First-principles data

Crystal	Symmetry	Functional	Result	experiment
zinc-blende GaAs	F-43m	LDA	ν_VRH 0.246; empirical Vickers hardness estimate 6.913 GPa; longitudinal wave speed cL in a polycrystal 4.997 km/s; aggregate shear-wave velocity VS 2.901 km/s; ΘD (elastic) 341.6 K	Poisson's ratio 0.24, Knoop hardness 7.5 GPa, longitudinal speed of sound 5.24 km/s, transverse speed of sound 3.35 km/s (300 K), Debye temperature 344 K (0 K)
cubic GeTiO3	-	vdW-DF-cx	ν_VRH 0.300; longitudinal wave speed cL in a polycrystal 7.981 km/s; aggregate shear-wave velocity VS 4.262 km/s; ΘD (elastic) 629.5 K	-
Mg2Si	#225	r²SCAN	ν_VRH 0.161; longitudinal wave speed cL in a polycrystal 7.982 km/s; aggregate shear-wave velocity VS 5.074 km/s; ΘD (elastic) 600.9 K	Poisson's ratio 0.18, Debye temperature 450 K
3C-GaP	-	PBE	ν_VRH 0.225; empirical Vickers hardness estimate 7.747 GPa; longitudinal wave speed cL in a polycrystal 6.009 km/s; aggregate shear-wave velocity VS 3.578 km/s; ΘD (elastic) 428.4 K	Poisson's ratio 0.305 (298 K), Knoop hardness 8.24 GPa, longitudinal speed of sound 6.32 km/s (298 K), transverse speed of sound 3.75 km/s, Debye temperature 436 K (calorimetric, low-temperature limit)
BaPt2	#227	PBE	ν_VRH 0.335; longitudinal wave speed cL in a polycrystal 3.389 km/s; aggregate shear-wave velocity VS 1.689 km/s; ΘD (elastic) 201.9 K	-
LiIn3	#221	PBEsol	ν_VRH 0.353; longitudinal wave speed cL in a polycrystal 3.042 km/s; aggregate shear-wave velocity VS 1.449 km/s; ΘD (elastic) 172.6 K	-
vacancy-ordered double perovskite Cs2PbCl6	Fm-3m	PBEsol+D3(BJ)	ν_VRH 0.273; longitudinal wave speed cL in a polycrystal 2.562 km/s; aggregate shear-wave velocity VS 1.432 km/s; ΘD (elastic) 154.6 K	-
fcc Ag	-	PBEsol	ν_VRH 0.366; longitudinal wave speed cL in a polycrystal 3.944 km/s; aggregate shear-wave velocity VS 1.813 km/s; ΘD (elastic) 238.2 K	Poisson's ratio 0.37 (fcc, 298 K), longitudinal speed of sound 3.71 km/s (polycrystal), transverse speed of sound 1.6 km/s (0.99 fine), Debye temperature 215 K (representative value)
Mg4PbSiO8	#216	PBEsol	ν_VRH 0.302; longitudinal wave speed cL in a polycrystal 6.856 km/s; aggregate shear-wave velocity VS 3.652 km/s; ΘD (elastic) 550.1 K	-
C	Fd-3m	WC	ν_VRH 0.079; empirical Vickers hardness estimate 76.77 GPa; longitudinal wave speed cL in a polycrystal 17.92 km/s; aggregate shear-wave velocity VS 12.11 km/s; ΘD (elastic) 2196 K	Poisson's ratio 0.07 (diamond, 298 K), Knoop hardness 7000 kgf/mm² (diamond, 298 K), longitudinal speed of sound 18000 m/s, or 18 km/s (diamond, average value), transverse speed of sound 12.31 km/s (cubic, 298 K, quasi-isotropic), Debye temperature 1850 K (diamond)
rock-salt InN	#225	LDA	ν_VRH 0.261; longitudinal wave speed cL in a polycrystal 6.245 km/s; aggregate shear-wave velocity VS 3.550 km/s; ΘD (elastic) 510.7 K	InN (wurtzite, P63mc): Debye temperature 660 K (calorimetric, calorimetry)
Sn	#221	PBEsol	ν_VRH 0.384	Sn (I41/amd): Poisson's ratio 0.33 (293 K, annealed)
zinc-blende BP	F-43m	PBE+D3(BJ)	ν_VRH 0.128; empirical Vickers hardness estimate 25.51 GPa; longitudinal wave speed cL in a polycrystal 11.44 km/s; aggregate shear-wave velocity VS 7.467 km/s; ΘD (elastic) 1081 K	Poisson's ratio 0.19, Vickers hardness 33 GPa (indentation), Debye temperature 950 K (calorimetric, T→0 limit from published cryogenic heat capacities)
Sr	#229	PBEsol	ν_VRH 0.262	Sr (α (A1), Fm-3m): Poisson's ratio 0.28 (298 K)
fcc Ac	-	PBEsol	ν_VRH 0.250; longitudinal wave speed cL in a polycrystal 2.281 km/s; aggregate shear-wave velocity VS 1.317 km/s; ΘD (elastic) 125.0 K	-
Ba2CaMoO6	Fm-3m	PBE	ν_VRH 0.271; longitudinal wave speed cL in a polycrystal 5.865 km/s; aggregate shear-wave velocity VS 3.290 km/s; ΘD (elastic) 440.7 K	-